DFT results

## Pt2SSe3 (C2/m)
PBE+D3(BJ) results
formation energy: -0.38 eV per atom

## Sn2Si3C2Ge3 (Cm)
PET-OMat-S (machine-learned potential) results
formation energy: 0.34 eV per atom

## BiAuO3 (Ama2)
LDA results
remark: doubtful: it includes the strain energy of another functional's geometry
formation energy: -0.92 eV per atom

## Sb4SeTe5 (C2/m), sheet, 1 layer
r²SCAN+rVV10 results
remark: doubtful: it includes the strain energy of another functional's geometry
formation energy: -0.10 eV per atom

## TiPt2S2Se4 (P3m1)
LDA results
formation energy: -0.71 eV per atom

## CdHgSeTe (P3m1)
r²SCAN results
formation energy: -0.41 eV per atom

## Bi2TaNb3Ge4Sb2 (I4mm)
PBE+rVV10L results
remark: doubtful: it includes the strain energy of another functional's geometry
formation energy: -0.22 eV per atom

## Si2CGe (P3m1)
LDA results
formation energy: 0.34 eV per atom

## MgO (Fm-3m)
PBE results
formation energy: -2.73 eV per atom
measured: formation enthalpy = -601.7 kJ/mol (298 K, Kubaschewski thermochemical tables)

## Pt2PBr (R3m)
PET-OMAD-S (machine-learned potential) results
remark: doubtful: it includes the strain energy of another functional's geometry
formation energy: -0.22 eV per atom

## antifluorite Na2Te
rSCAN results
remark: doubtful: it includes the strain energy of another functional's geometry
formation energy: -1.10 eV per atom
measured: formation enthalpy = -84 kcal/mol (298 K)

## NbSe2 (P63/mmc), isolated sheet, 1 layer
PET-OMAD-S (machine-learned potential) results
remark: doubtful: it includes the strain energy of another functional's geometry
formation energy: -0.83 eV per atom

## Cs2Ni3Se4 (Fmmm)
PET-OMat-S (machine-learned potential) results
formation energy: -0.66 eV per atom

## HgZnSe2 (P3m1)
PET-OMAD-S (machine-learned potential) results
formation energy: -0.41 eV per atom

## Ge2Si2C (R3m)
PBEsol results
formation energy: 0.37 eV per atom

## VReSe2S2, isolated sheet
MS2 results
remark: doubtful: it includes the strain energy of another functional's geometry
formation energy: -0.70 eV per atom

## In4TeSeS2 (Pm), sheet, 1 layer
r²SCAN+D3(BJ) results
formation energy: -0.58 eV per atom

## D019 Ti3In
PBEsol results
formation energy: -0.18 eV per atom

## La3Rh3Sn2Sb (Amm2)
r²SCAN results
remark: doubtful: it includes the strain energy of another functional's geometry
formation energy: -1.00 eV per atom

## Bi2NbVO8 (I-4m2)
LAK results
formation energy: -2.21 eV per atom

## Tl3Ga3Se5Te (Cm)
PBE+D4 results
formation energy: -0.33 eV per atom

## HfZrSe4 (R-3m)
PBEsol results
formation energy: -1.06 eV per atom

## HfZrTiN3 (P3m1)
PET-MAD-S 1.6 (machine-learned potential) results
formation energy: -1.94 eV per atom

## PbSi3Ge2Sn2 (Fmm2)
PW91 results
remark: doubtful: it includes the strain energy of another functional's geometry
formation energy: 0.20 eV per atom